DFT results

crystal  space group  case  method  theoretical band gap [eV]  lab value
andradite garnet Fe$_{2}$Ca$_{3}$Si$_{3}$O$_{12}$  -  -  r²SCAN+U  2.85  -
B1 YN  -  on the r2SCAN structure  DD-RSH-CAM with spin-orbit coupling  1.08  band gap 1.5 eV
orthorhombic CsScSe$_{2}$O$_{6}$  Pnma  on the r2SCAN structure  HSE06  5.86  optical gap 5.2 eV (298 K, UV-vis diffuse reflectance)
scheelite-type NaIO4  I41/a  -  HSE06  4.10  -